Calculated properties

[PET-OMat-S (machine-learned potential)] strontium orthoplumbate (Sr2PbO4) [Pbam, no. 55], under uniaxial strain of -0.75% in the [100] direction: energy relative to the unstrained cell = 0.364 meV/atom, uniaxial stress, positive in tension = -0.985 GPa
[PET-MAD-S 1.6 (machine-learned potential)] wurtzite H4NF: volume = 10.0 Å³ per atom; vs observed: volume = 10.17 Å³/atom (diffraction)